Y6Ge2BiSe3 (No. 12) by r2SCAN+rVV10 → theoretical band gap 0.00 eV
Nb2O(PO4)2 (Cmce) by HSE06 hybrid DFT → theoretical band gap 1.64 eV
CuH10As4O16 (No. 2) by r2SCAN+U+rVV10 → theoretical band gap 2.92 eV
MgGa6Sn (P4/mmm) by r2SCAN meta-GGA → theoretical band gap 0.00 eV
Na2In2SnSe6 (No. 12) by HSE06 hybrid DFT → theoretical band gap 1.56 eV
CsBa2SnS4Cl (No. 140) by HSE06 hybrid DFT → theoretical band gap 3.37 eV [lab value: CsBa2SnS4Cl (α, monoclinic): band gap = 2.6 eV]
Li3Pb2USe6 (No. 12) by HSE06 hybrid DFT → theoretical band gap 1.55 eV
ScNb3Se6 (No. 193) by HSE06 hybrid DFT → theoretical band gap 0.45 eV
Na3U2VS6 (C2/m) by r2SCAN meta-GGA → theoretical band gap 0.47 eV
AgCu(BF4)2 (No. 164) by HSE06 hybrid DFT → theoretical band gap 3.33 eV
ordered Ba0.2Sr0.8Te (No. 139) by HSE06 hybrid DFT → theoretical band gap 2.33 eV
GeO2 (No. 5) by HSE06 hybrid DFT → theoretical band gap 5.62 eV [lab value: GeO2 (rutile, P42/mnm): band gap = 4.68 eV (10 K, optical absorption)]
YbNi5Si3 (Pnma) by HSE06 hybrid DFT → theoretical band gap 0.00 eV
Cr2XeF10 (P-1) by HSE06 hybrid DFT → theoretical band gap 2.65 eV
RaPb4Se5 (No. 71) by HSE06 hybrid DFT → theoretical band gap 1.49 eV
Tl2ZnCoF6 (No. 225) by r2SCAN+U → theoretical band gap 3.88 eV
C10H10BCl2F4Mo (No. 59) by HSE06 hybrid DFT → theoretical band gap 2.71 eV
SbOF3 (No. 2) by r2SCAN+rVV10 → theoretical band gap 3.66 eV
Pd4Au7 (No. 2) by r2SCAN meta-GGA → theoretical band gap 0.00 eV
Zn4V2O9 (P21) by HSE06 hybrid DFT → theoretical band gap 3.99 eV
CrNi (P4/mmm) by r2SCAN meta-GGA → theoretical band gap 0.00 eV
Fe(NH3)2C2O4 (No. 15) by HSE06 hybrid DFT → theoretical band gap 2.71 eV
Rb2LiCmBr6 (No. 225) by HSE06 hybrid DFT → theoretical band gap 5.32 eV
LiInNb3Cl9 (No. 2) by HSE06 hybrid DFT → theoretical band gap 1.39 eV